Computed values

Calculations on In2Al5GaTe2Se2S4 (Cm) with TM yield a calculated bandgap energy of 0.39 eV. Calculations on MgPb4S4Se (C2/m) with r²SCAN yield a calculated bandgap energy of 0.92 eV. Calculations on Nb (Im-3m) with HSE yield a calculated bandgap energy of 0.00 eV. In the lab, Nb (Im-3m) shows a band gap of 0 eV (a metal, no gap). With HISS, we obtain for the (110) surface of KO (Cmce) (4.8 Å film) a calculated bandgap energy of 2.96 eV. With PBEsol+SOC, we obtain for a LiUN2(001) slab (I41/amd) (13.8 Å film) (remark: doubtful) a calculated bandgap energy of 0.00 eV. With HSE06+D3, we obtain for a nanosheet of O3-NiO2 (3 layers) a calculated bandgap energy of 2.82 eV. With HSE, we obtain for the (110) surface of Ba2Nb2O7 (C2/m) (6.2 Å film) a calculated bandgap energy of 5.36 eV. Calculations on a MgZr3Rh4(11-20) slab (R-3m) (6.8 Å film) with HSE03 yield a calculated bandgap energy of 0.00 eV. With DFT-LDA, we obtain for a Mn2AlSi(110) slab (P4/mmm) (8.1 Å film) a calculated bandgap energy of 0.00 eV. Calculations on a SrCO3(110) slab (Ama2) (8.0 Å film) with HISS yield a calculated bandgap energy of 6.15 eV. Calculations on a MgCd2STe2(010) slab (Imm2) (19.9 Å film) with HISS yield a calculated bandgap energy of 2.43 eV. Calculations on a Cu2STe(110) slab (I-42d) (3.9 Å film) with GGA-PBEsol yield a calculated bandgap energy of 0.00 eV. With HISS, we obtain for VOBr2 (Immm) a calculated bandgap energy of 1.57 eV. With r2SCAN+D3(BJ), we obtain for ReSTe (P-1) a calculated bandgap energy of 0.85 eV. With HSE12s, we obtain for MgTiAu4 (P4/mmm) a calculated bandgap energy of 0.00 eV. With TM, we obtain for a GaTaO4(010) slab (Pna21) (9.3 Å film) a calculated bandgap energy of 3.42 eV. When bulk GaTaO4 (P2/c) is measured, the band gap is 4.61 eV (powder, diffuse reflectance). Calculations on a LaLuO3(11-20) slab (P63/mmc) (7.6 Å film) with HSE yield a calculated bandgap energy of 3.95 eV. Experiment gives LaLuO3 (Pnma) an optical gap of 5.6 eV (at an unstated temperature, on a single crystal). With GW (G0W0@r2SCAN), we obtain for a HfSiC2(010) slab (Pmc21) (6.2 Å film) a calculated bandgap energy of 1.56 eV. Calculations on a Rb2TeBr4I2(101) slab (I4/m) (6.4 Å film) with HSE yield a calculated bandgap energy of 2.90 eV. With HSE, we obtain for a Sc6O5(010) slab (C2/m) (14.1 Å film) a calculated bandgap energy of 0.00 eV. Calculations on Sr2YO3 (C2/m) with GGA-PBEsol yield a calculated bandgap energy of 0.00 eV. With HSE, we obtain for a Ba2SrGe6(100) slab (Immm) (7.0 Å film) a calculated bandgap energy of 0.00 eV. Calculations on a Ni2B(001) slab (Pnma) (6.2 Å film) with HSE yield a calculated bandgap energy of 0.00 eV. Experiment gives bulk Ni2B (I4/mcm) a band gap of 0 eV (metallic, no gap). With r²SCAN, we obtain for a Ti6Pb2O(10-10) slab (P-3m1) (20.6 Å film) a calculated bandgap energy of 0.00 eV. With DFT-LDA, we obtain for AgAlO2 (I-42d) a calculated bandgap energy of 0.60 eV. Measurements on AgAlO2 (orthorhombic β, Pna21) find a band gap of 2.95 eV. With PBEsol+D3(BJ), we obtain for gamma′-GaSe a calculated bandgap energy of 0.65 eV. In experiments on GaSe (phase not stated), the band gap is 2.05 eV (298 K). Calculations on InCl3 (C2/m) with HSE06+D3 yield a calculated bandgap energy of 5.08 eV. With HISS, we obtain for the (001) surface of Au12Ge (Im-3) (11.5 Å film) a calculated bandgap energy of 0.00 eV. With HSE, we obtain for Ba6PtAs2 (C2/m) a calculated bandgap energy of 0.00 eV. Calculations on NbNiGe (Pnma) with GGA-PBEsol yield a calculated bandgap energy of 0.00 eV. With GGA-PBEsol, we obtain for the (100) surface of AgPS (Pnma) (17.7 Å film) a calculated bandgap energy of 0.00 eV. With HSE, we obtain for a CrPdAs(001) slab (Pnma) (11.3 Å film) a calculated bandgap energy of 0.00 eV.